Simulation summary

1. rutile VO2 in P42/mnm: SevenNet-0 (machine-learned potential) (remark: without LO-TO splitting) highest phonon wavenumber at q = 0 (without LO–TO splitting) 583 cm-1 [experimental value: VO2 (low-temperature phase, P21/c): highest zone-centre phonon 710 cm⁻¹ (infrared-active, E perpendicular to a_m, infrared spectroscopy)]
2. TaW in No. 65, -4.5% strain applied along the [010] axis: DFT (PBEsol) (remark: without LO-TO splitting) highest phonon wavenumber at q = 0 (without LO–TO splitting) 199 cm-1
3. CaHfPd7Hg3 in No. 6: MACE-MPA-0 (machine-learned potential) (remark: without LO-TO splitting) highest phonon wavenumber at q = 0 (without LO–TO splitting) 215 cm-1
4. La2YAlO6 in R-3: SevenNet-l3i5 (machine-learned potential) (remark: without LO-TO splitting) highest phonon wavenumber at q = 0 (without LO–TO splitting) 661 cm-1
5. HgBe2S2Se in Imm2: SevenNet-0+D3(BJ) (machine-learned potential) (remark: without LO-TO splitting) highest phonon wavenumber at q = 0 (without LO–TO splitting) 516 cm-1
6. zinc-blende GaAs, -4.5% strain applied along the [111] axis: bond-order (force field) (remark: without LO-TO splitting) highest phonon wavenumber at q = 0 (without LO–TO splitting) 314 cm-1 [experimental value: unstrained GaAs (F-43m): highest zone-centre phonon 268.2 cm⁻¹ (far-infrared ellipsometry)]
7. ordered Sc0.75In0.25N in No. 65, (001) plane strained biaxially by +1.2%: DFT (PBEsol) (remark: without LO-TO splitting) highest phonon wavenumber at q = 0 (without LO–TO splitting) 605 cm-1
8. PtBi in No. 194, at the lattice parameters of PtSb: DFT (PBEsol) (remark: without LO-TO splitting) highest phonon wavenumber at q = 0 (without LO–TO splitting) 191 cm-1
9. Au2Mn2AsSb in P4mm: PET-OMat-S (machine-learned potential) (remark: without LO-TO splitting) highest phonon wavenumber at q = 0 (without LO–TO splitting) 183 cm-1
10. CdHgZnS3 in No. 156, (0001) plane strained biaxially by -3.6%, remaining dimensions unchanged: DFT (PBEsol) (remark: without LO-TO splitting) highest phonon wavenumber at q = 0 (without LO–TO splitting) 359 cm-1
11. anatase (TiO2), +1.2% strain applied along the [001] axis: rev-vdW-DF2 (remark: doubtful: the differences between the cells may be largely numerical noise or rounding; without LO-TO splitting) highest phonon wavenumber at q = 0 (without LO–TO splitting) 620 cm-1 [experimental value: unstrained TiO2 (anatase, I41/amd): highest zone-centre phonon 639 cm⁻¹ (powder, Raman)]
12. ordered Cd0.5Zn0.5Se in No. 156: PET-OMAD-S+D3(BJ) (machine-learned potential) (remark: without LO-TO splitting) highest phonon wavenumber at q = 0 (without LO–TO splitting) 220 cm-1